Crystal & Space group & System & expt. & Theory & Remark & Result \\
\hline
WMoS4 & P-6m2 & neutral tungsten-on-molybdenum antisite defect, (0001) biaxial strain ε = +1.6%, 24-atom cell, relative to the pure elements & - & PET-MAD-S 1.6 (machine-learned potential) & doubtful: it includes the strain energy of another functional's geometry & formation energy 0.19 eV \\
Mn2CaP2 & P-3m1 & (11-20) surface, 3.7 Å thick & - & r²SCAN & - & work function 3.40 eV \\
MoZrN2 & P-6m2 & (11-20) surface, 8.8 Å thick & - & PBEsol & - & surface energy 2.29 J/m² \\
GeSi4 & C2/m & - & Si0.8Ge0.2 (alloy, amorphous): optical gap 1.62 eV (film, hydrogenated (a-Si1-xGex:H), glow discharge) & LDA & - & calculated band gap 0.58 eV \\
distrontium cuprate & Immm & (100) surface, 3.6 Å thick & - & PBEsol & - & density of states within about 0.2 eV of the Fermi level 0.440 states/eV per atom \\
MoCrW2O12 & Cm & - & - & r2SCAN+rVV10 & doubtful & electron effective mass 3.21 electron masses \\
Ga2S2Te & I4_1md & zinc-on-gallium substitution, 25% Zn-doped & - & r²SCAN & - & net spin moment of the cell 0.984 μB; largest spin moment on one atom 0.320 μB \\
NiIrTi2Ge2 & Pmn2_1 & (100) surface, 3.9 Å thick & - & r²SCAN & - & work function 4.55 eV \\
AlGaNP & Pmm2 & tin-on-gallium substitution, substitution level 1/8 & - & r²SCAN & - & density of states within about 0.4 eV of the Fermi level 0.067 states/eV per atom \\
A15 AuTa3 & Pm-3n & - & a = 5.222 Å (Cr3Si type) & PBE & - & density 17.10 g/cm³; mean distance to the nearest neighbour 2.696 Å; lattice constant a 5.237 Å; mean distance from Au to its 12 nearest neighbours 2.928 Å \\
ZnMgSe2 & - & (11-20) thin film, slab thickness ca. 8 Å, Miller indices {110} in the underlying cubic lattice, O substitution at the outermost Se positions & - & PBEsol & - & calculated band gap 1.71 eV \\
Al4SiO8 & C2/m & neutral oxygen vacancy (next to 4 Al), 26-atom host supercell, chemical potentials taken from the elemental phases & - & MACE-MPA-0+D3(BJ) (machine-learned potential) & - & formation energy 8.01 eV \\
SnTiS4 & P-3m1 & selenium-on-sulfur substitution (next to 3 Ti), substitution level 1/16 & - & PBE0 & - & calculated widest gap near the Fermi level 1.723 eV; calculated gap between filled and empty levels 1.723 eV \\
HgCdTe2 & P3m1 & (11-20) surface, 9.2 Å thick & - & PBE & - & electron affinity 3.89 eV \\
NbAg6K3P2S12 & I222 & - & - & PBE & - & hole mass (harmonic mean over directions) 0.599 m_e; energy of mixing from KAg2PS4 and KAg2NbS4 in the I-42m structure 1.751 meV/atom \\
LiNa3I4 & R-3m & (10-10) surface, 5.2 Å thick & - & WC & - & electron affinity 2.31 eV \\
1T-NbS2 & P-3m1 & under +1% of biaxial strain in the (0001) plane & - & LDA (VWN) & - & density of states within about 0.4 eV of the Fermi level 0.517 states/eV per atom \\
t-zirconia & - & (100) surface, 5.4 Å thick & - & PBE & - & ionization energy 4.83 eV \\
PtIr3 & P6_3/mmc & (0001) surface, 4.5 Å thick & - & LDA & - & calculated band gap 0.00 eV \\
BiSbTe3 & R3m & sheet, 1 layer & - & PBEsol+D3 & doubtful: it includes the strain energy of another functional's geometry & cleavage energy 0.58 J/m² \\
BiSb5Te9 & Cm & - & - & r2SCAN+D3(BJ) & - & hole mass (harmonic mean over directions) 0.096 m_e \\
NiCoHfSi2 & I-4m2 & (100) surface, 5.5 Å thick & - & PBEsol & - & density of states within about 0.2 eV of the Fermi level 0.969 states/eV per atom \\
Zr5HfN6 & P-6m2 & neutral nitrogen vacancy (site 2 of 3), cell size N_atoms = 36 & - & PBE & - & mean outward shift of the defect site's first shell of neighbours 0.042 Å; largest shift of a host atom 0.087 Å \\
β-silicon nitride & - & (0001) surface, 4.4 Å thick & - & PBEsol & - & ionization energy 5.84 eV \\
Bi3SbSe3Te3 & - & sheet & - & PBEsol & doubtful & ionization energy 5.72 eV \\
Ta2NiS5 & Cmcm & sheet, 2 layers & - & PET-MAD-S 1.6+D3(BJ) (machine-learned potential) & - & cleavage energy 0.43 J/m² \\
Pd3Al2 & I4/mmm & (110) surface, 4.4 Å thick & - & r²SCAN & doubtful & density of states within about 0.2 eV of the Fermi level 0.461 states/eV per atom \\
Ba3SrPb4 & Cm & - & - & PBE & - & volume 41.2 Å³ per atom \\
copper chromium disulfide & R3m & chlorine-on-sulfur substitution (6-fold site), substitution level 1/14 & CuCrS2 (R3m): band gap 0.83 eV (nanostructure, UV-vis-NIR absorption) & LDA & doubtful: the moment doesn't fit the electron count, so bands are partly filled on this k-mesh & calculated widest gap near the Fermi level 0.329 eV; calculated gap between filled and empty levels 0.000 eV \\
Al3CuPt & P3m1 & iron-on-platinum substitution, biaxial ε_∥ = +2% on (0001), doping level 1/9 & - & PBEsol & doubtful: it includes the strain energy of another functional's geometry & substitution energy 1.28 eV \\
Ga4Te3SSe2 & P1 & - & - & PBE & - & formation energy -0.47 eV per atom \\
Al4GaP5 & I-4m2 & - & - & PBE & - & hole mass (harmonic mean over directions) 0.319 m_e; shear modulus (Hill average) 47.91 GPa; Young's modulus (Hill average) 120.2 GPa; elastic constant C11 154.6 GPa; elastic constant C12 30.91 GPa \\